Calculated properties

When Zn3S2Se (P3m1) is calculated with HSE06@PBE, the computed smallest direct gap is 2.681 eV.
When Zr3TiSe8 (P-43m) is calculated with DFT-PBE (remark: doubtful: it includes the strain energy of another functional's geometry), the formation energy is -1.02 eV/atom.
We ran PET-MAD-S 1.6 (machine-learned potential) on Au3CuSn4 (P2/m) (-2.4% biaxial strain in the (010) plane) and found that its volume is 21.4 Å³/atom.
We ran MACE-MPA-0 (machine-learned potential) on In2Al3Sb2As3 (R3m) and found that its formation energy is -0.24 eV/atom.
When wurtzite BN is calculated with vdW-DF-cx, the formation energy is -1.38 eV/atom. Experiment gives it a formation enthalpy of -263.2 kJ/mol (powder, 298.15 K, fluorine bomb calorimetry).
When ordered W0.5Mo0.5Te2 (#164) (under biaxial strain of -1% in the (0001) plane) is calculated with rev-vdW-DF2, the hole mass (harmonic mean over directions) is 0.575 m_e, the energy relative to the unstrained cell is 2.550 meV/atom and the mean in-plane stress, positive in tension is -1.578 GPa.
We ran PET-MAD-S 1.6 (machine-learned potential) on B2 ZnY (#221) (under biaxial strain of -1% in the (111) plane) (remark: without LO-TO splitting) and found that its highest zone-center phonon is 150 cm-1.
We ran rigid-ion Morse (force field) on SnGeSi2O8 (Imm2) (+1% biaxial strain in the (010) plane) and found that its energy relative to the unstrained cell is 3.622 meV/atom and its mean in-plane stress, positive in tension is 5.967 GPa.